DFT results

compound & space group & case & method & calculated minimum direct band gap [eV] & expt. \\
\hline
BaPbZr2O6 & Pmm2 & - & HSE06@PBE & 5.066 & - \\
Ba2SrTi3O9 & Cmmm & at 5 GPa & vdW-DF-cx & 1.988 & - \\
monoclinic Ta$_3$VO$_{10}$ & Pm & at 8 GPa & HSE06 & 2.546 & - \\
tetragonal Ba$_3$SnTi$_2$O$_9$ & P4/mmm & at 16 GPa & HSE06 & 3.525 & - \\
m-Li$_2$ZrO$_3$ & - & - & LDA & 3.805 & smallest direct gap 5.5 eV (powder, UV-vis diffuse reflectance) \\
rock salt PbSe & Fm$\bar{3}$m & -1.6% biaxial strain in the (001) plane & r²SCAN & 0.564 & unstrained PbSe (rocksalt, Fm-3m): smallest direct gap 0.29 eV (300 K) \\
Na2Li2OSe & R3m & at 3 GPa & HSE06@PBE & 2.763 & - \\
15R-SiC & R3m & +0.5% uniaxial strain along [0001] & r²SCAN & 3.697 & unstrained SiC (3C, F-43m): smallest direct gap 6.0 eV (298 K) \\